DFT results

| formula | symmetry | system | observed | functional | result |
|---|---|---|---|---|---|
| titanium platinum sulfide Ti3PtS8 | R-3m | at a pressure of 4.5 GPa | - | r2SCAN+D3(BJ) | (V − V_0)/V_0 -8.286 % |
| Sc2GeO4 | Fd-3m | - | - | PBE0 | theoretical smallest direct gap 4.248 eV |
| intermetallic V6WCr | P4/mmm | - | - | SevenNet-l3i5 (machine-learned potential) | K_0 203 GPa |
| ReWSeS3 | - | 2D sheet, uniaxial strain of +1% parallel to the shortest primitive vector | - | DFT (LDA) | D(E) averaged from about 0.2 eV below to about 0.2 eV above E_F 0.545 states/eV per atom |
| C4H12Si | Pnma | - | - | r2SCAN+rVV10 | direction-averaged hole mass m_h (harmonic mean) 2.098 m_e |
| intermetallic ErOs2 | Fd-3m | - | - | DFT-PBEsol | theoretical band gap E_g 0.00 eV |
| MnGeSe4 | C2/m | spin polarization neglected | - | r2SCAN+rVV10 | theoretical band gap E_g 0.00 eV |
| Cs2CdSi | Cmcm | - | - | PBE0-1/3 | theoretical band gap E_g 1.45 eV |
| C2H6Se2 | P212121 | - | - | rVV10 | theoretical smallest direct gap 3.164 eV |
| ordered CGe0.5Si0.5 | R3m | - | - | DFT-r2SCAN | ρ 4.223 g/cm3; mean NN distance 1.849 Å; length of lattice vector a 2.901 Å; unit cell dimension c 40.38 Å; average distance from the C site to its 4 nearest neighbors 1.774 Å |
| intermetallic CrRu2Ir6 | C2/m | biaxial ε_∥ = +0.8%, (001) plane | - | DFT-r2SCAN | longest Ru–neighbour distance in the first coordination sphere 2.729 Å; strain along the (001) plane normal -0.463 % |
| vacancy-ordered double perovskite Cs2TeBr6 | - | ε_[001] = -0.75%, uniaxial | unstrained Cs2TeBr6 (Fm-3m): volume 35.71 Å³/atom (diffraction) | DFT-PBEsol | mean atomic volume 35.6 Å³/atom |
| calcium lutetium silver telluride Ca2LuAgTe4 | P2/m | - | - | DFT-HSE06 | theoretical band gap E_g 1.28 eV |
| zirconium tungsten silicide Zr2WSi2 | P4/mbm | - | - | MACE-MPA-0 (machine-learned potential) | softest optical mode frequency at q = 0 (negative if unstable) 66.08 cm-1 |
| lutetium copper oxide LuCu2O4 | I41/a | ε_[001] = -1%, uniaxial | - | DFT-PBEsol | mean atomic volume 10.4 Å³/atom |
| C10H2I2O2S2 | P21/c | - | - | r2SCAN+D3(BJ) | theoretical smallest direct gap 1.153 eV |
| In2AlGaSe4 | P1 | -1.6% biaxial strain in the (010) plane | - | DFT-r2SCAN | direction-averaged hole mass m_h (harmonic mean) 0.299 m_e |
| RuCo2Ni | Cm | +2.25% shear strain between [100] and [010] | - | BLYP | D(E) averaged from about 0.2 eV below to about 0.2 eV above E_F 1.445 states/eV per atom; mean carrier speed at the Fermi energy 2.492 10⁵ m/s; spin polarization around the Fermi energy -7.51 %; maximum local spin moment 1.278 Bohr magnetons |
| titanium nickel silicide TiNiSi3 | Cmmm | - | - | DFT-PBEsol | D(E) averaged from about 0.2 eV below to about 0.2 eV above E_F 0.286 states/eV per atom; Hill-averaged shear modulus G_H 80.16 GPa; VRH-averaged elastic modulus E 204.5 GPa; Poisson's ratio (Voigt–Reuss–Hill average) 0.276; polycrystalline longitudinal sound velocity 7.561 km/s; polycrystalline shear wave velocity 4.207 km/s |
| Sc3Pt4Zn2 | C2/m | - | - | r2SCAN+rVV10 | mean atomic volume 16.7 Å³/atom |
| GaBaBO4 | Pnma | - | - | B3LYP | theoretical band gap E_g 5.82 eV |
| RuNi5Cu2 | P-6m2 | - | - | AM05 | net magnetization 0.36 μB per atom |
| Cu7MgS5Se3 | P3m1 | - | - | DFT-HSE06 | D(E) averaged from about 0.4 eV below to about 0.4 eV above E_F 0.611 states/eV per atom |
| yttrium aluminum oxide YAl3O6 | R-3 | - | - | DFT-r2SCAN | E_f -3.31 eV/atom |